crystal & symmetry & system & theory & remark & result & experiment \\
\hline
HfZrO$_{4}$(100) surface & No. 4 & 5.0 Å film & PBEsol & - & ionization potential 7.37 eV & - \\
SnGeSe2 & P21/m & sheet, 2 layers & rev-vdW-DF2 & - & ionization potential 4.93 eV & - \\
Zn$_{2}$SiO$_{4}$(010) surface & No. 55 & 14.0 Å film & MACE-MPA-0 (machine-learned potential) & - & surface energy 0.83 J/m² & - \\
K$_{2}$WBrCl$_{5}$ & No. 107 & - & r2SCAN & - & volume 26.9 Å³ per atom & - \\
hexagonal diamond (C) & - & (10-11) facet, 16.4 Å film, hydrogen-capped & PBE & - & distance between the film's outermost nuclei other than H 16.35 Å; shortest distance between two atoms other than H 1.528 Å & - \\
delafossite PtCoO$_{2}$(11-20) surface & - & 7.0 Å film & r2SCAN & - & density of states within about 0.2 eV of the Fermi level 0.389 states/eV per atom & - \\
PtNiSi$_{2}$(100) surface & No. 31 & 7.0 Å film & PBE & - & work function 4.82 eV & - \\
tolbachite (CuCl$_{2}$) & No. 12 & two-dimensional structure, 2 layers & PBE+D3(BJ) & - & ionization potential 6.60 eV & - \\
rock salt ScN & No. 225 & $\mathrm{C_{N}}$ center, 1 in 16 & PBE & - & substitution energy 3.76 eV & - \\
Cr$_{3}$Co$_{3}$Ir$_{2}$ & No. 187 & $\mathrm{Mo_{Co}}$ center, 1 in 9 & LDA & doubtful: the average over energy may be far from the value at the Fermi level itself, and can even change the other way & density of states within about 0.4 eV of the Fermi level 1.074 states/eV per atom & - \\
MnNbC$_{2}$ & No. 194 & - & MACE-MPA-0 (machine-learned potential) & - & lowest optical phonon at the zone centre (negative if imaginary) 90.54 cm⁻¹ & - \\
GeSiO4 & C2221 & Bi substituting for Ge, 1 in 4 & PBE & - & net spin moment of the cell 1 μB; largest spin moment on one atom 0.284 μB & - \\
WMoSe$_{4}$ & No. 51 & two-dimensional structure, 1 layer & LDA & - & calculated smallest direct gap 1.479 eV & bulk WMoSe4 (alloy, P63/mmc): smallest direct gap 1.6 eV (80 K, reflectance) \\
AuIn2Ag2 & Fmm2 & - & PBEsol & doubtful: the cells may differ in a second way, such as a distortion that only some of them made, so their differences needn't come from the stated change & mean distance from Ag to its 12 nearest neighbours 3.025 Å & - \\
NiAu & No. 166 & - & MACE-MPA-0 (machine-learned potential) & - & energy of formation 0.19 eV per atom & - \\
Ba$_{2}$TaSnO$_{6}$ & No. 225 & - & PW91 & doubtful: it includes the strain energy of another functional's geometry & energy of formation -2.56 eV per atom & - \\
WMo$_{3}$S$_{8}$ & No. 25 & - & LDA & doubtful & mean electron mass 0.74 electron masses & - \\
GaAl$_{2}$As$_{3}$(11-20) surface & No. 156 & 8.0 Å film & PBE0@PBE & - & calculated band gap 2.46 eV & - \\
AlIn$_{3}$Sb$_{4}$ & No. 215 & - & LDA & doubtful: it includes the strain energy of another functional's geometry & energy of mixing from AlSb and InSb in the F-43m structure 4.992 meV/atom & - \\
wurtzite InSb(11-20) surface & - & 6.8 Å film & MACE-MPA-0 (machine-learned potential) & - & surface energy 0.36 J/m² & - \\
TaMoSe$_{3}$Te & No. 156 & $\mathrm{Sc_{Mo}}$ center, 1 in 4 & r2SCAN & doubtful: it includes the strain energy of another functional's geometry & substitution energy -0.58 eV & - \\
HfS$_{3}$ & No. 11 & - & PBE+D3(BJ) & - & lattice constant a 5.044 Å; lattice constant b 3.580 Å; lattice constant c 8.874 Å; density 5.737 g/cm³; mean distance to the nearest neighbour 2.342 Å; β of the conventional cell 97.12 ° & a = 5.114, b = 3.608, c = 8.974 Å (monoclinic ZrSe3-type, powder XRD, on the paper's own axes), density 5.7 g/cm³ \\
Be$_{3}$ZnSTe$_{3}$ & No. 160 & - & PBE & - & elastic constant C33 120.8 GPa; elastic constant C44 33.79 GPa & - \\
K$_{2}$PtH$_{4}$(100) surface & No. 139 & 14.2 Å film & PBEsol & - & electron affinity 2.54 eV & - \\